Benchmark for FeRu2(CO)6Cl6·2H2O (P21/c)

Volume
- calculated, r2SCAN+U+rVV10: 16.71 Å³/atom
- expt.: 16.59 Å³/atom (140 K, diffraction)
- expt.: 17.20 Å³/atom (120 K, diffraction)